At the r2SCANh level, thortveitite-type In2Ge2O7 shows a cell volume per atom of 12.9 Å^3/atom. Experimentally, it has a volume of 12.73 Å³/atom (300 K, diffraction).
According to HSE06 hybrid DFT, SnSi3O8 (P3221) has a calculated energy band gap of 5.60 eV.
According to r2SCAN meta-GGA, BiMgO3 (R3) has a volumetric mass density of 7.41 g/cc, a formation energy with respect to competing phases of 76 meV per atom and a cohesive energy per atom of 4.28 eV atom⁻¹.
According to r2SCAN meta-GGA, tetragonal Bi2O2Te (I4/mmm) has a formation enthalpy of -0.95 eV atom⁻¹.